Calculated properties

| crystal | symmetry | system | method | remark | result | lab value |
|---|---|---|---|---|---|---|
| Mg2CdZnO4 | Pm | - | DFT (PBEsol) | - | directionally averaged hole effective mass (harmonic mean) 0.808 m_0; shear modulus (VRH average) 35.37 GPa; aggregate Young's modulus Y (VRH) 96.64 GPa; VRH Poisson's ratio 0.366; vL (polycrystal) 5.981 km/s | - |
| PbCdTe2 | P-4m2, no. 115 | - | DFT (PBEsol) | - | volume per atom 40.1 Å³ per atom | - |
| ordered Ta0.75Nb0.25 | Fm-3m, no. 225 | - | DFT (r2SCAN) | without LO-TO splitting | highest optical phonon frequency at Γ 188 cm-1 | - |
| ZnIn2SiO6 | I4/m, no. 87 | - | DFT (r2SCAN) | doubtful: it includes the strain energy of another functional's geometry | E_f -1.86 eV per atom | - |
| GeC7 | P-43m, no. 215 | - | PBE+D3(BJ) | - | directionally averaged hole effective mass (harmonic mean) 0.352 m_0 | - |
| ScYGa2N4 | R3m, no. 160 | - | PBE+rVV10L | - | electron band mass 0.32 m_0 | - |
| ordered Si0.5Ge0.25Sn0.25 | R3m, no. 160 | uniaxially strained by +1.6% along [1-100] | GFN1-xTB (tight binding) | - | volume per atom 25.2 Å³ per atom | - |
| Pb2HfTiO6 | Pmm2, no. 25 | (001) biaxial strain, ε = -1% | DFT (PBE) | - | lattice parameter a 4.013 Å; unit-cell edge length b 7.932 Å; c-axis lattice parameter 4.383 Å; ρ_calc 8.770 g cm⁻³; mean nearest-neighbor separation 2.046 Å; distance from oxygen to the closest atom in its first coordination shell 1.761 Å | - |
| half-Heusler LiInSn | - | - | DFT (PBEsol) | - | E_f -0.24 eV per atom | - |
| anatase titanium dioxide | - | - | DFT (PBEsol) | - | ρ_calc 3.896 g cm⁻³; mean nearest-neighbor separation 1.930 Å; lattice parameter a 3.773 Å; c-axis lattice parameter 9.565 Å; ⟨d⟩ from the Ti site to its 6 NNs 1.948 Å | density = 3.8 g/cm³ (anatase, specific gravity), a = 3.787, c = 9.539 Å (powder X-ray diffraction) |
| TaW2MoN4 | P-3m1, no. 164 | (0001) biaxial strain, ε = -0.8% | optB88-vdW | - | mean density of states in a window of roughly ±0.2 eV centred on EF 0.422 states/eV per atom | - |
| CdZnSSe | P3m1, no. 156 | - | hybrid DFT (HSE06) | - | theoretical E_gap 1.61 eV | Cd0.5Zn0.5S0.5Se0.5 (wurtzite, P63mc): band gap = 2.45 eV (film, 300 K, optical transmission) |
| TlCuO | Cmcm, no. 63 | - | DFT (PBEsol) | - | volume per atom 17.7 Å³ per atom | - |
| ordered Ge0.2Si0.8C | I-4, no. 82 | uniaxially strained by -1% along [110] | PET-MAD-S 1.6+D3(BJ) (machine-learned potential) | - | volume per atom 10.5 Å³ per atom | - |
| Al3Mo2 | Fmmm | - | EAM (force field) | doubtful: it relaxed to a cell whose proportions differ from the given one's by over 8%; without LO-TO splitting | highest optical phonon frequency at Γ 267 cm-1 | - |
| YLuTa2O8 | P2, no. 3 | (010) biaxial strain, ε = -1.2% | HSE06@PBE | - | theoretical E_gap 6.01 eV | - |